Computed values

Mg$_7$Sc [Fm$\bar{3}$m], neutral Mg self-interstitial, 64-atom cell, Sc-rich | HSE06 (remark: doubtful: it includes the strain energy of another functional's geometry) | formation enthalpy: 1.58 eV
Sc$_4$CoZnGa$_2$ [R$\bar{3}$m] | vdW-DF-cx | near-Fermi-level density of states (DOS, window half-width ≈ 0.4 eV): 0.595 states/eV per atom | spin polarisation near the Fermi level: 3.11 % | largest on-site spin moment: 0.941 Bohr magnetons
UNi$_3$Pt$_2$ [Imm2] | r2SCAN-L (remark: doubtful: it includes the strain energy of another functional's geometry) | heat of formation: -0.36 eV/atom
Ti3HfCN3 [Amm2], neutral N vacancy (next to 1 Hf and 5 Ti), 32-atom cell | HSEsol | near-Fermi-level density of states (DOS, window half-width ≈ 0.4 eV): 0.295 states/eV per atom
MgCd2S3 [Immm], (001) surface, 11.3 Å film | MACE-MPA-0 (machine-learned potential) | γ$_{surf}$: 0.50 J/m^2
CuPt-ordered In2PAs [R3m], (11-20) surface, 8.5 Å film | r²SCAN | IP: 5.30 eV
Sc$_6$As$_2$S [C2/m] | optB88-vdW | volume per atom: 20.3 Å³ per atom
Ru$_2$IrCuAl$_2$ [P4/mmm], (110) slab, 8.4 Å film | LDA | E$_{vac}$ − E$_F$: 5.05 eV
ZrW$_2$O$_8$ [C2/m] | PBEsol | one-third of the trace of the high-frequency dielectric tensor: 3.958 | E$_{onset}$ (α = 10 μm⁻¹): 3.483 eV | power reflection coefficient at 589 nm: 14.79 % | 589 nm refractive index: 2.250 | extinction coefficient at 589 nm: 0.000 | 193 nm refractive index: 2.047
Ti3Te, (111) film, about 7 Å thick | WC | near-Fermi-level density of states (DOS, window half-width ≈ 0.2 eV): 1.435 states/eV per atom
Fe$_5$Co$_3$ [I4/mmm], (100) slab, 7.9 Å film | r²SCAN | γ$_{surf}$: 2.70 J/m^2
Pt$_4$GaSn [P4/mmm] | r²SCAN | lattice parameter a: 3.969 Å | unit cell dimension c: 6.828 Å | ρ: 14.96 g/cc | mean nearest-neighbour distance: 2.564 Å | minimum interatomic distance: 2.536 Å
Ta4W2Mo3 [P-3m1] | r2SCAN+SOC | heat of formation: -0.15 eV/atom
Ta$_2$WTiC$_4$ [I$\bar{4}$m2], (100) slab, 4.4 Å film | PBEsol (remark: doubtful) | E$_{vac}$ − E$_F$: 3.51 eV
NiSe, (0001) film, about 8 Å thick | PBEsol | E$_{vac}$ − E$_F$: 4.66 eV
TiPdP [Pnma] | r²SCAN | theoretical band-gap energy: 0.00 eV
MgPd$_2$Ga [P6$_3$/mmc] | r²SCAN | near-Fermi-level density of states (DOS, window half-width ≈ 0.4 eV): 0.377 states/eV per atom
Pd$_3$Cu$_2$ [P4/mmm], (001) slab, 9.0 Å film | EAM (force field) | γ$_{surf}$: 1.75 J/m^2
Sc$_3$AuGa$_2$ [P4/mmm] | PBEsol | elastic stiffness coefficient c$_{44}$: 65.52 GPa | isotropic Poisson ratio (VRH): 0.310 | v$_L$ (polycrystal): 4.590 km s⁻¹ | polycrystalline transverse sound velocity: 2.410 km s⁻¹ | Θ$_D$ (elastic): 303.6 K
beta-GaS, Zr substituting for Ga, 1 in 16 | LDA | net μ$_{spin}$ per cell: 1.032 Bohr magnetons | largest on-site spin moment: 0.420 Bohr magnetons
Ga$_2$AlPAs$_2$ [Imm2] | PET-OMat-S (machine-learned potential) | volume per atom: 22.7 Å³ per atom
VCr$_2$Mn$_3$ [P4/mmm] | PBEsol (remark: without LO-TO splitting) | highest Γ-point phonon frequency: 300 1/cm
SrAg$_2$GeS$_4$ [I222] | HSE06 | theoretical max. energy gap near E$_F$: 1.414 eV | theoretical energy separation between the highest filled and lowest empty states: 1.414 eV [measured: SrAg2GeS4 (tetragonal): band gap = 1.73 eV]
Ni$_5$Sn [Cmmm], (100) slab, 3.7 Å film | PBEsol | near-Fermi-level density of states (DOS, window half-width ≈ 0.2 eV): 1.531 states/eV per atom | spin polarisation near the Fermi level: -56.22 % | largest on-site spin moment: 0.533 Bohr magnetons
2H-WTe$_2$, Ti substituting for W, 5.56% Ti | rVV10 (remark: doubtful) | net μ$_{spin}$ per cell: 0.500 Bohr magnetons | largest on-site spin moment: 0.114 Bohr magnetons
Mg$_2$Ag$_3$In [Cmmm], (010) slab, 6.9 Å film | HSE06 | near-Fermi-level density of states (DOS, window half-width ≈ 0.2 eV): 0.305 states/eV per atom
alpha-Ga$_4$GeO$_8$ [C2/m] | r²SCAN | lattice parameter a: 12.22 Å | b-axis lattice constant: 3.003 Å | unit cell dimension c: 9.398 Å [measured: a = 12.169, b = 3.005, c = 9.414 Å (diffraction, on the paper's own axes)]
MgSiPAs [Cc], (010) surface, 16.5 Å film | HSE06 | mean nearest-neighbour distance: 2.341 Å | height difference between the highest and lowest nuclei in the film: 15.32 Å | minimum interatomic distance: 2.219 Å
TaNb3C5 [Cm] | LDA | near-Fermi-level density of states (DOS, window half-width ≈ 0.4 eV): 0.399 states/eV per atom
BeAg₂SnTe₄ [I4̄, #82] | PET-OMat-S (machine-learned potential) | elastic stiffness coefficient c$_{44}$: 22.49 GPa | highest zone-center phonon frequency of the computed cell: 415.0 1/cm | isotropic Poisson ratio (VRH): 0.322 | v$_L$ (polycrystal): 3.325 km s⁻¹ | polycrystalline transverse sound velocity: 1.703 km s⁻¹ | Θ$_D$ (elastic): 180.9 K
W2MoN3 [P-6m2] | vdW-DF | near-Fermi-level density of states (DOS, window half-width ≈ 0.4 eV): 0.533 states/eV per atom
Mg$_5$Se$_4$Te [I$\bar{4}$m2] | HSE06 | volume per atom: 27.7 Å³ per atom